DFT results

orthoferrite TbFeO3 by HSE06 hybrid DFT (remark: 4f levels left out) -> computed minimum direct energy gap 3.63 eV
ZrNbO4F (P222_1, no. 17) by r²SCANh -> computed minimum direct energy gap 4.54 eV, calculated density 4.79 g/cm^3, formation energy with respect to competing phases 36 meV per atom
AgCu2PS4 (Pmn2_1, no. 31) by HSE06 hybrid DFT -> computed minimum direct energy gap 2.62 eV, computed E_g (with SOC) 2.44 eV
Ba3AlSb3 (Cmce, no. 64) by HSE06 hybrid DFT -> computed minimum direct energy gap 1.00 eV, computed E_g (with SOC) 0.83 eV
lanarkite-type Pb2MoO5 by HSE06 hybrid DFT -> computed minimum direct energy gap 4.07 eV
Cd3ZnSe4 (P-43m, no. 215) by HSE06 hybrid DFT -> computed minimum direct energy gap 1.69 eV
Ca2SeI2 (R-3m) by HSE06 hybrid DFT -> computed minimum direct energy gap 4.55 eV, computed E_g (with SOC) 3.45 eV
Zn3BeS4 (I-42m, no. 121) by HSE06 hybrid DFT -> computed minimum direct energy gap 4.00 eV
LiNiSnO4 (Imma, no. 74) by r²SCANh -> computed minimum direct energy gap 1.83 eV, calculated density 5.43 g/cm^3, formation energy with respect to competing phases 42 meV per atom
pseudocubic Si3P4 (P-43m) by HSE06 hybrid DFT -> computed minimum direct energy gap 1.06 eV
TiSn2O4 (P4_2/mbc, no. 135) by HSEsol -> computed minimum direct energy gap 1.93 eV, computed E_g (with SOC) 1.88 eV, calculated density 5.55 g/cm^3, formation energy with respect to competing phases 45 meV per atom; vs expt.: optical gap = 1.5 eV (roughly, the onset of the photovoltage, at an unstated temperature, by surface photovoltage spectroscopy, on a powder)
CaZrSi2O7 (C2, no. 5) by HSEsol -> computed minimum direct energy gap 6.65 eV, calculated density 3.71 g/cm^3, formation energy with respect to competing phases 12 meV per atom; vs expt.: density = 3.624 g/cm³ (gittinsite, calculated from cell, X-ray)
high-temperature hexagonal BaAl2O4 by r2SCAN meta-GGA -> computed minimum direct energy gap 4.69 eV; vs expt.: BaAl2O4 (P63): optical gap = 6.5 eV (roughly, at 10 K, by ultraviolet excitation spectroscopy, on a powder)
Li2ZrI6 (P-31m, no. 162) by HSE06 hybrid DFT -> computed minimum direct energy gap 2.63 eV
LiAgF2 (R-3m, no. 166) by HSE06 hybrid DFT -> computed minimum direct energy gap 5.02 eV
CuZn2InSe4 (I-42m, no. 121) by HSE06 hybrid DFT -> computed minimum direct energy gap 1.47 eV